First-principles data

Formula	Space group	Case	Functional	Remark	Result	measured
tetragonal TiCoPtAl	I-4m2	-	EAM (force field)	doubtful: it relaxed to a cell whose proportions differ from the given one's by over 8%	elastic constant C44 77.40 GPa; Poisson's ratio (Hill average) 0.363; longitudinal speed of sound in a polycrystal 5.149 km/s; transverse speed of sound in a polycrystal 2.385 km/s; elastic Debye temperature 326.7 K	-
orthorhombic Cu3SbSe4	Fmm2	-	hybrid DFT (HSE06)	-	density of states within about 0.4 eV of the Fermi level 0.114 states/eV per atom	-
monoclinic Co2AgNi5	P2	(001) in-plane biaxial strain of +0.75%	DFT (PBEsol)	-	density of states within about 0.2 eV of the Fermi level 1.277 states/eV per atom; spin polarisation near the Fermi level -73.57 %; largest spin moment on one atom 1.720 μB; energy relative to the unstrained cell 1.478 meV/atom; mean in-plane stress, positive in tension 2.976 GPa	-
Ca2Hf2ZrO8	C2/m	-	DFT (r2SCAN)	-	mean electron effective mass 1.02 m_e	-
orthorhombic FePt2Pd	Pmmm	lattice fixed to that of FePt2Ni	DFT (PBEsol)	-	calculated band gap 0.00 eV	-
Hg2SnSiP4	I-4	on the lattice of Hg2GeSiP4	DFT (PBEsol)	-	shear modulus (Hill average) 34.49 GPa; Young's modulus (Hill average) 92.81 GPa; elastic constant C11 133.5 GPa; elastic constant C12 82.51 GPa; elastic constant C13 86.95 GPa	-
Hf3Si3N8	C2	+1% biaxial strain in the (001) plane, other dimensions held	AM05	-	calculated band gap 1.81 eV	-
tetragonal Zr3W2	I4/mmm	-	rMS-RPBEl	-	formation energy 0.21 eV/atom	-
Ag3AuZn2O8	P-1	-	evGW0@r²SCAN	-	calculated smallest direct gap 2.293 eV	-
perovskite potassium zinc trifluoride	Pm-3m	(110) in-plane biaxial strain of +1.2%	DFT (PBEsol)	-	density 3.959 g/cm³; mean distance to the nearest neighbour 2.197 Å; shortest distance from K to its first shell of neighbours 2.840 Å; longest distance from K to its first shell of neighbours 2.904 Å; strain normal to the (110) plane -1.046 %	unstrained KZnF3 (perovskite, Pm-3m): density 4.02 g/cm³
monoclinic Sc4SnAsTe2	P2/m	-	r²SCAN+rVV10	-	volume 24.0 Å³/atom	-
rhombohedral Cd4GeTe5	R-3m	-	SevenNet-l3i5 (machine-learned potential)	without LO-TO splitting	highest zone-center phonon frequency 129 cm-1	-
YIn4	P21/m	-	DFT (r2SCAN)	doubtful: it includes the strain energy of another functional's geometry	formation energy -0.37 eV/atom	-
hexagonal NbAu2	P6/mmm	(11-20) in-plane biaxial strain of -1.5%	rev-vdW-DF2	doubtful	mean Fermi velocity 5.658 10⁵ m/s	-
MnBPb	P21/m	spins parallel	DFT (LDA)	-	net magnetic moment 0.62 μB/atom	-
RhNi7	Fm-3m	-2.4% biaxial strain in the (001) plane, other dimensions held	DFT (r2SCAN)	-	net magnetic moment 0.74 μB/atom	-
trigonal Mg2In2Se3Te2	P-3m1	-	r²SCAN+D3(BJ)	-	hole mass (harmonic mean over directions) 0.362 m_e	-
monoclinic C6H14O5	C2	-	mBEEF	-	calculated band gap 6.50 eV	-
rhombohedral NaRhS2	R3m	-	DFT (PBEsol)	doubtful	mean electronic relative permittivity 11.63; long-wavelength refractive index (mean over directions) 3.410	-
orthorhombic SrPdFeAs2	F222	-	WC	doubtful: it includes the strain energy of another functional's geometry	formation energy -0.65 eV/atom	-
cubic TaRhNi4	F-43m	(111) in-plane biaxial strain of -1%	PET-OMat-S (machine-learned potential)	-	energy relative to the unstrained cell 3.275 meV/atom; mean in-plane stress, positive in tension -4.383 GPa	-
Y4SiPTeSe	P2/m	-	DFT (PBEsol)	-	calculated band gap 0.00 eV	-
tetragonal MgFe2B2	I4/mmm	-	DFT (PBEsol)	-	volume 9.8 Å³/atom	-
Ga4TeSe3	R3m	-	r²SCAN+D3(BJ)	-	hole mass (harmonic mean over directions) 0.308 m_e; energy relative to the Pm order -4.838 meV/atom	-
L12 Pt3In	Pm-3m	-0.8% uniaxial strain along [110]	DFT (r2SCAN)	-	density 17.95 g/cm³; mean distance to the nearest neighbour 2.819 Å; shortest distance from Pt to its first shell of neighbours 2.819 Å; longest distance from Pt to its first shell of neighbours 2.846 Å; mean transverse strain 0.278 %	unstrained Pt3In (yixunite, Pm-3m): density 18.33 g/cm³ (given as specific gravity)
hexagonal Cs2AgAuS2	P-6m2	P-6m2 atomic arrangement with 50% mixed pairs	PET-MAD-S 1.6 (machine-learned potential)	-	volume 29.2 Å³/atom	-
rhombohedral LaHAt2	R3m	-	rev-vdW-DF2	-	lowest optical phonon at the zone centre (negative if imaginary) 53.20 cm⁻¹	-
trigonal Zr3Ti3CN2	P31m	-	hybrid DFT (HSE06)	-	net magnetic moment 0.23 μB/atom	-
rhombohedral Ag2O (argentous oxide)	R-3m	-	SCAN	doubtful: it includes the strain energy of another functional's geometry	formation energy -0.05 eV/atom	Ag2O (Pn-3m): formation enthalpy -31 kJ/mol (298 K, Kubaschewski thermochemical tables)
monoclinic Si2CO6	C2	(001) in-plane biaxial strain of +1%	r²SCAN+D3(BJ)	-	energy relative to the unstrained cell 0.797 meV/atom; mean in-plane stress, positive in tension 1.708 GPa	-
Ba5AuZn4	P4/mmm	+1.5% uniaxial strain along [100]	hybrid DFT (HSE06)	-	density of states within about 0.2 eV of the Fermi level 0.812 states/eV per atom; uniaxial stress, positive in tension 0.486 GPa	-
trigonal SrCd2As2	P-3m1	+1.6% strain applied along the [0001] axis	DFT (LDA)	-	calculated band gap 0.00 eV	-